DFT results

- Cu13Ge3MoS16 [P-43n]: r2SCAN atomic volume 18 Å^3/atom [experiment: volume 18.03 Å³/atom (293 K, diffraction)]
- NbNi$_2$Se$_2$Te [P2$_1$/m]: r²SCAN+rVV10 atomic volume 20 Å^3/atom
- C$_8$H$_{18}$O$_4$S$_4$ [C2/c]: r²SCAN+rVV10 atomic volume 10 Å^3/atom
- InPtTe [Pca2$_1$]: r2SCAN atomic volume 24 Å^3/atom